formula; space group; case; measured; functional; remark; result
LaIrAl6; P4/mmm; -; -; PBEsol; without LO-TO splitting; top zone-centre optical mode 429 cm⁻¹
Rb2KAu3Bi2; R-3m; pressurized to 1 GPa; -; HSE06; -; theoretical direct band gap 1.650 eV
TaCo3S4; P-43m; -; -; BEEF-vdW; "not the ground state; doubtful: the cells may be in different spin or electronic states, so their differences needn't come from the stated change; without LO-TO splitting"; top zone-centre optical mode 390 cm⁻¹
Ir2CuNiAl4; C222; -; -; PET-OMat-S (machine-learned potential); -; cell volume per atom 13.4 Å³/atom
ordered ZrIn0.5Al0.5; P4/mmm; -; -; HSE06; -; "c13 66.30 GPa; c33 175.2 GPa; c44 85.82 GPa; ν_H 0.258; polycrystalline longitudinal elastic wave velocity v_l 5.328 km s⁻¹; polycrystalline transverse sound velocity 3.044 km s⁻¹"
TiSnS2Se2; P-3m1; at 6 GPa; -; LDA+SOC; -; density of electronic states g(E) within roughly 0.2 eV on either side of the Fermi level 0.201 states/eV per atom
Al2In; Pmmn; -; -; mBEEF; -; cell volume per atom 19.6 Å³/atom
MnP-type WP; Pnma; (010) in-plane biaxial strain of -2%; unstrained WP (Pnma): volume 14.39 Å³/atom (diffraction); HSE06; -; cell volume per atom 14.0 Å³/atom
CdGa2SnAs4; I-42m; -; -; HSE06; -; theoretical direct band gap 0.550 eV
Zr3C2P; P63/mmc; -; -; PET-MAD-S 1.6 (machine-learned potential); without LO-TO splitting; top zone-centre optical mode 576 cm⁻¹
AuInSe2; R3m; keeping the TlInSe2 lattice; -; HLE17; -; "density of electronic states g(E) within roughly 0.2 eV on either side of the Fermi level 0.264 states/eV per atom; Fermi velocity averaged over the Fermi surface 3.236 10⁵ m/s"
ordered Ge0.6Si0.4; R-3m; (0001) in-plane biaxial strain of +1.5%; -; GFN1-xTB (tight binding); -; "strain-induced change in total energy 4.858 meV per atom; average in-plane normal stress (+ tensile, − compressive) 2.161 GPa"
ScTaO4; I-4m2; -; -; LDA; -; effective mass of electrons 0.46 mₑ
Bi2Te2O7; C2/m; uniaxial [100] strain of +1%; -; r²SCAN; -; cell volume per atom 16.8 Å³/atom
Ga2SbN2As; P3m1; -; -; HSE06; -; density of electronic states g(E) within roughly 0.2 eV on either side of the Fermi level 0.118 states/eV per atom
Cd3STe2; Imm2; (001) in-plane biaxial strain of -3%; -; AM05; without LO-TO splitting; top zone-centre optical mode 280 cm⁻¹
Rb2TaF4; I4/mmm; keeping the Rb2VF4 lattice; -; HSE06; -; density of electronic states g(E) within roughly 0.4 eV on either side of the Fermi level 0.497 states/eV per atom
BaAs2Bi; C2/m; -; -; HLE17; -; harmonic mean of the directional hole effective masses 0.940 mₑ
MoRh2Cu; I4/mmm; -; -; PBEsol; -; "c13 222.9 GPa; c33 393.8 GPa; c44 134.2 GPa; isotropically averaged Drude plasma energy 5.347 eV; intraband plasma frequency ω_p (E ∥ ab) 5.197 eV; free-carrier plasma energy in the c direction 5.635 eV"
CaSiTeO6; P-6c2; -; -; r²SCAN+D3(BJ)-ATM; -; harmonic mean of the directional hole effective masses 2.613 mₑ
Sc3As2S; P-3m1; -; -; r²SCAN; -; lowest zone-center optical phonon frequency (negative if imaginary) 118.9 cm⁻¹
Cs2PtF4Cl2; I4/mmm; uniaxial [001] strain of +2%; -; MN12-SX; -; theoretical direct band gap 3.877 eV
NaCaLaBr6; P3; -; -; r²SCAN; -; "unit-cell parameter a 8.019 angstrom; lattice parameter c 4.573 angstrom; ρ 4.443 g/cc; average nearest-neighbor distance 3.058 angstrom; shortest Ca–neighbor distance in the first coordination shell 3.112 angstrom; longest Ca–X distance (X = first-shell neighbor) 3.185 angstrom"
Mg4AuCu; I422; -; -; SOGGA11; -; density of electronic states g(E) within roughly 0.2 eV on either side of the Fermi level 0.363 states/eV per atom
InTiGa2; P4/mmm; -; -; HSE06; -; formation energy per atom -0.18 eV/atom
orthorhombic CrB; -; +1.2% [100]/[010] shear strain; -; HSE06; without LO-TO splitting; top zone-centre optical mode 845 cm⁻¹
NaFeO6Cl; P312; -; -; LDA+U; doubtful; effective mass of electrons 2.84 mₑ
Hf3N4; Fd-3m; -; -; r²SCAN; without LO-TO splitting; top zone-centre optical mode 818 cm⁻¹
Ni2Si3; P63/mmc; -; -; HSE06; -; theoretical VBM–CBM gap 0.00 eV
SrO2; Pa-3; -; -; r²SCAN; -; "lowest zone-center optical phonon frequency (negative if imaginary) 76.21 cm⁻¹; average electronic part of the relative permittivity 2.963; zero-frequency electronic refractive index (directional average) 1.722; double refraction (n_e − n_o) 0.000"
Hg2Zn4SeTe5; P3m1; -; -; MACE-MPA-0 (machine-learned potential); without LO-TO splitting; top zone-centre optical mode 189 cm⁻¹
MgZnCdSeTe2; C2; -; -; LDA; -; effective mass of electrons 0.09 mₑ